Calculated properties

rhombohedral NaBiO3 (R3c, rhombohedral), at the lattice parameters of NaNbO3 by PBEsol -> bulk elastic modulus 158 GPa
monoclinic MnFe3 (C2/m, monoclinic) by PET-OMat-S (machine-learned potential) (remark: doubtful) -> bulk elastic modulus 24 GPa
Ti2RuAl (P4/mmm) by PET-OMat-S (machine-learned potential) -> bulk elastic modulus 145 GPa
hexagonal LaPdIn (P-62m, hexagonal) by MACE-MPA-0 (machine-learned potential) -> bulk elastic modulus 65 GPa
wurtzite MgO, at the lattice parameters of ZnO by PET-OMAD-S (machine-learned potential) -> bulk elastic modulus 123 GPa [expt.: unstrained MgO (periclase, Fm-3m): bulk modulus 159.9 GPa (single crystal, 298 K, isothermal, ultrasonic interferometry)]
rhombohedral CsCd4P3 (R-3m, rhombohedral) by PET-OMat-S (machine-learned potential) -> bulk elastic modulus 36 GPa
rhombohedral PbAs2S2Te2 (R-3m, rhombohedral) by LDA -> bulk elastic modulus 51 GPa
orthorhombic MgMnSeTe (Pmm2, orthorhombic) by PBEsol (remark: not the ground state) -> bulk elastic modulus 46 GPa
cubic MgIn2N2F2 (F-43m, cubic) by SevenNet-0 (machine-learned potential) -> bulk elastic modulus 79 GPa
hexagonal Al5C3P (P63mc, hexagonal) by PET-MAD-S 1.6 (machine-learned potential) -> bulk elastic modulus 130 GPa
monoclinic ordered In0.5Sc0.5N (Cm, monoclinic) by PET-OMAD-S (machine-learned potential) -> bulk elastic modulus 132 GPa
InCd3 (Pm-3m), on the lattice of NbCd3 by PET-OMat-S (machine-learned potential) -> bulk elastic modulus 95 GPa
CsY2CAs (P4mm) by PET-OMat-S (machine-learned potential) -> bulk elastic modulus 26 GPa
trigonal HfSnSSe3 (P3m1, trigonal) by PBE+D3(BJ) -> bulk elastic modulus 36 GPa
fluorite-type LaH2 by PBEsol -> bulk elastic modulus 67 GPa [expt.: bulk modulus 66.7 GPa (at room temperature, by high-pressure x-ray diffraction)]
monoclinic Zr2NbCN2 (Pm, monoclinic) by MACE-MPA-0 (machine-learned potential) -> bulk elastic modulus 230 GPa
cubic perovskite SrTaO3 (Pm-3m) by PBE -> bulk elastic modulus 184 GPa
MnPtAl4 (I4/mmm) by SevenNet-0 (machine-learned potential) -> bulk elastic modulus 104 GPa
trigonal Ga2AlP3 (P3m1, trigonal) by PBEsol -> bulk elastic modulus 85 GPa
rhombohedral ordered MgS0.6Se0.4 (R3m, rhombohedral) by MACE-MPA-0 (machine-learned potential) -> bulk elastic modulus 52 GPa
delta-NbH2 by PET-OMat-S (machine-learned potential) -> bulk elastic modulus 193 GPa
orthorhombic In2GaSb3 (Imm2, orthorhombic) by r2SCAN -> bulk elastic modulus 46 GPa
cubic CoGaAl (F-43m, cubic) by PBEsol -> bulk elastic modulus 130 GPa
trigonal MgHg5Se3Te3 (P3m1, trigonal), at the lattice parameters of MgCd5Se3Te3 by PET-OMat-S (machine-learned potential) -> bulk elastic modulus 41 GPa
rhombohedral Zr2CoAuSn2 (R3m, rhombohedral) by MACE-MPA-0 (machine-learned potential) -> bulk elastic modulus 123 GPa
orthorhombic ordered Zr0.5Ti0.5Si (Pmmm, orthorhombic) by PET-OMat-S (machine-learned potential) -> bulk elastic modulus 115 GPa
rhombohedral RuIr3O8 (R-3, rhombohedral) by PBE -> bulk elastic modulus 296 GPa
hexagonal TaSiC2 (P63mc, hexagonal) by PET-MAD-S 1.6 (machine-learned potential) -> bulk elastic modulus 207 GPa
orthorhombic MnPdCoPt5 (Pmm2, orthorhombic) by PET-OMat-S (machine-learned potential) -> bulk elastic modulus 176 GPa
tetragonal ordered CdS0.5Se0.5 (P-4m2, tetragonal) by PBEsol -> bulk elastic modulus 57 GPa
Mg7SeTe6 (R-3m) by PET-OMAD-S (machine-learned potential) -> bulk elastic modulus 50 GPa
YCrGe3 (P63/mmc) by PET-OMat-S (machine-learned potential) -> bulk elastic modulus 109 GPa